DFT results

RuMoCSi (space group P3m1) by DFT-PBEsol → mean ρ<sub>0</sub> × λ over crystal directions 10.21 10⁻¹⁶ Ω m², in-plane ρ<sub>0</sub> × λ (⊥ c) 8.274 10⁻¹⁶ Ω m², (ρλ)_c 19.21 10⁻¹⁶ Ω m², polycrystalline Poisson's ratio ν (Hill average) 0.365, speed of sound (longitudinal, polycrystalline) 6.609 km/s, polycrystalline transverse sound velocity 3.045 km/s
ordered WGe<sub>0.5</sub>Si<sub>0.5</sub> (space group P-6m2) by DFT-PBE → ΔH<sub>f</sub> 0.12 eV atom⁻¹
ordered Ta<sub>0.5</sub>Nb<sub>0.5</sub>C (space group P4/mmm) by r²SCAN+SOC → V/N 11.2 A^3/atom
β-lead fluoride by GLLB-SC → conduction-band effective mass 0.74 m_e
rock-salt cesium fluoride (space group Fm-3m) by DFT-PBE → V/N 29.3 A^3/atom [experiment: volume = 27.11 Å³/atom (diffraction)]
AlB2-type tantalum diboride by DFT-PBE → near-Fermi-level density of states (DOS, window half-width ≈ 0.2 eV) 0.338 states/eV per atom, average v<sub>F</sub> 8.604 10⁵ m/s, direction-averaged ω<sub>p</sub> 9.030 eV, basal-plane Drude plasma energy ħω_p 8.908 eV, c-axis unscreened plasma energy 9.271 eV, mean ρ<sub>0</sub> × λ over crystal directions 5.802 10⁻¹⁶ Ω m²
cristobalite-type BPO4 (space group I-4) by DFT-PBEsol → C33 158.8 GPa, C44 61.24 GPa, polycrystalline Poisson's ratio ν (Hill average) 0.109, speed of sound (longitudinal, polycrystalline) 7.029 km/s, polycrystalline transverse sound velocity 4.656 km/s, Debye characteristic temperature from elastic data 688.4 K
CdCl2-type cadmium bromide, at p = 4 GPa by HSE06@PBE → calculated bandgap 3.78 eV [experiment: CdBr2 (R-3m) at ambient pressure: band gap = 4.5 eV]
rock-salt ScAs (space group Fm-3m), at 8 GPa by DFT-r2SCAN → V/N 19.0 A^3/atom [experiment: ScAs (Fm-3m) at ambient pressure: volume = 20.39 Å³/atom (diffraction)]
TaZrC<sub>2</sub> (space group P4/mmm) by DFT-r2SCAN → ΔH<sub>f</sub> -0.91 eV atom⁻¹
beta-Li3N (space group P63/mmc) by PBE+D3(BJ) → calculated min. direct gap 2.196 eV
rock-salt sodium fluoride, biaxially strained by +0.5% in the (001) plane by PET-MAD-S 1.6+D3(BJ) (machine-learned potential) → strain energy per atom 0.270 meV atom⁻¹, avg. in-plane stress (+ = tension) 0.704 GPa
WMo<sub>2</sub>Ru (space group Fm-3m) by DFT-PBEsol → C44 118.1 GPa, polycrystalline Poisson's ratio ν (Hill average) 0.353, speed of sound (longitudinal, polycrystalline) 5.702 km/s, polycrystalline transverse sound velocity 2.720 km/s, Debye characteristic temperature from elastic data 368.9 K
rock-salt TiN (space group Fm-3m) by DFT (LDA) → near-Fermi-level density of states (DOS, window half-width ≈ 0.4 eV) 0.384 states/eV per atom
tantalum nitride (space group P-62m) by DFT-r2SCAN → ΔH<sub>f</sub> -1.35 eV atom⁻¹ [experiment: TaN (B35 type, P6/mmm): formation enthalpy = -59 kcal/mol (298 K)]
boron nitride (space group F-43m), at p = 8 GPa by PET-OMat-S (machine-learned potential) → orientation-averaged phonon thermal conductivity at 300 K 848.5 W m-1 K-1, isotropic average of the lattice thermal conductivity tensor at 300 K in the absence of isotopic disorder 1731 W m-1 K-1 [experiment: BN (zincblende, F-43m) at ambient pressure: thermal conductivity = 7.6 W/(cm K) (298 K)]
orthorhombic ruthenium diboride by DFT-PBE → V/N 9.0 A^3/atom [experiment: volume = 8.97 Å³/atom (diffraction)]
Cd<sub>3</sub>SnSe<sub>4</sub> (space group P4/mmm) by PET-OMAD-S (machine-learned potential) → V/N 23.3 A^3/atom
CsO<sub>3</sub>Br (space group R3m) by MACE-MPA-0+D3(BJ) (machine-learned potential) → ΔH<sub>f</sub> -0.96 eV atom⁻¹ [experiment: formation enthalpy = -376 kJ/mol, or -0.779 eV/atom (298.15 K, National Bureau of Standards evaluation of thermochemical measurements)]
nitratine (sodium nitrate) by DFT-PBE → V/N 13.5 A^3/atom [experiment: volume = 12.48 Å³/atom (293 K, diffraction)]
hexagonal lanthanum oxide by DFT-PBEsol (remark: without LO-TO splitting) → ω<sub>max</sub>(Γ) 439 cm^-1 [experiment: highest zone-centre phonon = 408 cm⁻¹ (single crystal, Raman spectroscopy)]
ScTiN2 (space group P4/mmm) by PET-OMAD-S (machine-learned potential) → bulk modulus K 232 GPa
InPd<sub>2</sub>Sb (space group P-6m2) by PET-MAD-S 1.6 (machine-learned potential) → C44 58.72 GPa, polycrystalline Poisson's ratio ν (Hill average) 0.417
CrB-type nickel monoboride by DFT-PBEsol → electron-phonon resistivity at 300 K 10.2 uOhm cm [experiment: resistivity = 50 μΩ cm (295 K)]
titanium monosilicide (space group Fm-3m) by DFT-PBEsol → electron-phonon resistivity at 300 K 49.6 uOhm cm [experiment: TiSi (Pnma): resistivity = 63 μΩ cm (298 K)]
ZrRu<sub>3</sub> (space group Pm-3m) by DFT-PBEsol → near-Fermi-level density of states (DOS, window half-width ≈ 0.2 eV) 1.082 states/eV per atom, average v<sub>F</sub> 4.661 10⁵ m/s, direction-averaged ω<sub>p</sub> 7.441 eV, mean ρ<sub>0</sub> × λ over crystal directions 5.339 10⁻¹⁶ Ω m²
zinc-blende InP (space group F-43m), at 2 GPa by WC → directional harmonic mean hole mass ⟨1/m<sub>h</sub>*⟩⁻¹ 0.130 m_e [experiment: InP (F-43m) at ambient pressure: hole mass = 0.64 m_e (weighted average)]
B1 silver chloride by HSE06@PBE → calculated bandgap 2.35 eV [experiment: band gap = 3.0 eV]
B<sub>3</sub>N<sub>2</sub>P (space group Imm2) by DFT-PBEsol → conduction-band effective mass 0.29 m_e
B2 ScCu (space group Pm-3m) by DFT-PBE (remark: doubtful: it includes the strain energy of another functional's geometry) → ΔH<sub>f</sub> -0.29 eV atom⁻¹
B2 AuZn (space group Pm-3m) by revPBE → calculated bandgap 0.00 eV [experiment: band gap = 0 eV (CsCl type, a metal, no gap)]
ordered AlAs<sub>0.5</sub>Sb<sub>0.5</sub> (space group P-4m2) by DFT-r2SCAN → directional harmonic mean hole mass ⟨1/m<sub>h</sub>*⟩⁻¹ 0.222 m_e, Hill shear modulus 37.82 GPa, polycrystalline Young's modulus (Hill) 94.90 GPa, C11 122.0 GPa, C12 24.53 GPa